beryllium zinc telluride BeZn2Te3, (100)-cut slab, roughly 8 Å in thickness, a {110} face of the cubic parent, outermost tellurium substituted with selenium | PBEsol+D3 | ionization potential: 5.5 eV
sodium bismuth titanium oxide NaBiTi2O6 (P4mm), Sn dopant on a Bi site (Sn_Bi), 1/4 substitution | HSE | calculated largest E_g near the Fermi energy: 1.558 eV | calculated electronic gap between occupied and empty levels: 1.380 eV | net spin magnetisation per cell: 1 μB | highest spin magnetic moment among all atomic sites: 0.204 μB [experiment: undoped Bi0.5Na0.5TiO3 (rhombohedral perovskite, R3c): band gap = 3.3 eV]
Al6In2AsSb7 (P3m1), Pb dopant on an In site (Pb_In) (next to 3 As and 1 Sb), 1/6 substitution | LDA (remark: doubtful) | net spin magnetisation per cell: 0.001 μB | highest spin magnetic moment among all atomic sites: 0.000 μB
titanium selenide Ti5Se4 (I4/m), Bi dopant on a Ti site (Bi_Ti) (7-fold site), 20% Bi doping | HISS | density of states within about 0.4 eV of the Fermi energy: 0.317 states/eV per atom
Ni2LaSbN (Cmcm), (100)-oriented surface, 3.8 Å slab | BLYP | E_vac − E_F: 2.5 eV
Hf2Pd3Ag (P4mm), (110) surface, 4.8 Å film | GGA-PBEsol | γ_surf: 1.7 J/m^2
iridium indium oxide IrIn2O6 (Pnnm), (001)-oriented surface, 13.1 Å slab | GGA-PBEsol | γ_surf: 1.3 J/m^2
calcium copper germanide Ca2CuGe2 (C2/m), Ta dopant on a Ca site (Ta_Ca) (11-fold site), 1/12 substitution | r²SCAN | substitution energy E_sub: 2.4 eV
intermetallic Sc2LiAl2 (P4/mbm) | HSE12s | density of states within about 0.4 eV of the Fermi energy: 0.586 states/eV per atom
intermetallic Zr2Zn3Ga3 (Pmmm), Tl dopant on a Ga site (Tl_Ga) (next to 2 Ga, 6 Zn and 4 Zr), 1/12 substitution | r²SCAN+SOC (remark: doubtful: it includes the strain energy of another functional's geometry) | substitution energy E_sub: 1.2 eV
vanadium selenide VSe2 (P-6m2), 2D sheet, 1 monolayer | rVV10 | calculated bandgap energy: 0.3 eV
strontium lanthanum silver germanide SrLaAg2Ge2 (P-3m1), (11-20)-oriented surface, 4.5 Å slab | r²SCAN+SOC | E_vac − E_F: 3.2 eV
HgZn2S2Te (P3m1), P substituting for Te (next to 4 Zn), 1 in 8 | PET-OMat-S+D3(BJ) (machine-learned potential) | substitution energy E_sub: 0.5 eV
Ga3In2As4Sb (F222), Mg dopant on an In site (Mg_In), 1/6 substitution | HSE | calculated electronic gap between occupied and empty levels: 0.000 eV
magnesium ruthenium oxide MgRuO4 (I41/a) | LAK | net magnetic moment μ: 0.3 μB/atom
Ag2H2F5 (Immm), (010)-oriented surface, 4.8 Å slab | HSE03 | calculated bandgap energy: 0.0 eV
Ge4SSe3 (P21/m), 2D sheet, 1 monolayer | HSE | calculated bandgap energy: 1.8 eV [experiment: GeS0.25Se0.75 (alloy, Pnma): band gap = 1.27 eV (nanostructure, diffuse reflectance)]
lithium calcium iodide Li2CaI4 (C2/m), (110)-oriented surface, 4.3 Å slab | HSE12s | EA: 2.4 eV
intermetallic ScPdNi4 (F-43m), neutral Ni-on-Pd antisite (Ni_Pd), pure-element reservoirs, 24-atom supercell | LDA (remark: doubtful: it includes the strain energy of another functional's geometry) | ΔE_f: 1.0 eV
GaAl3SbPAs2 (Amm2) | AM05 | harmonic mean of the directional hole effective masses: 0.176 m0 | mixing energy relative to GaAl3P2As2 and GaAl3Sb2As2 in the Amm2 structure: 12.00 meV/atom
chalcopyrite AlCuS2, Sn dopant on a Cu site (Sn_Cu), 1/10 substitution | r²SCAN | calculated largest E_g near the Fermi energy: 1.428 eV | calculated electronic gap between occupied and empty levels: 0.000 eV [experiment: undoped AlCuS2 (I-42d): band gap = 3.49 eV (300 K, optical)]
Fe2CoNi (R3m), (11-20) surface, 7.4 Å film | HSE | calculated bandgap energy: 0.0 eV
Co2Na5S4Br (Imm2) | r²SCAN | highest spin magnetic moment among all atomic sites: 2.314 μB
yttrium rhodium silicide Y2RhSi2 (C2/m) | r²SCAN | a: 10.57 angstrom | unit-cell parameter b: 4.210 angstrom | unit cell dimension c: 10.08 angstrom